Computed values

Within PET-OMat-S (machine-learned potential), Ge3SiO8 (space group C2/m) is found to have a volume per atom of 9.3 Å³/atom.
Within DFT (PBE), Tl2CdGeTe4 (space group No. 121) is found to have a volume per atom of 34.0 Å³/atom. As measured, it has a volume of 31.08 Å³/atom (175 K, diffraction).
TaC (space group No. 194) (wurtzite starting geometry) was studied in DFT (r2SCAN), where its volume per atom equals 13.0 Å³/atom. In experiments on TaC (Fm-3m), the volume is 11.04 Å³/atom (diffraction).
Within DFT (PBE), MgZnSi2N4 (space group Pc) is found to have a volume per atom of 10.7 Å³/atom.
Within PBEsol+D3(BJ), H2S (space group No. 102) is found to have a volume per atom of 11.6 Å³/atom. Measurements on H2S (P42) find a volume of 15.50 Å³/atom (diffraction).
Within r2SCAN+rVV10, 1T-ZrSe2 (space group No. 164) is found to have a volume per atom of 25.7 Å³/atom.
corundum-type Ti2O3 (space group No. 167) was studied in DFT (LDA), where its volume per atom equals 9.9 Å³/atom. In the lab, Ti2O3 (R-3c) shows a volume of 10.44 Å³/atom (diffraction).
AgGaOSe (space group No. 25) was studied in PBE+D3(BJ), where its volume per atom equals 19.4 Å³/atom.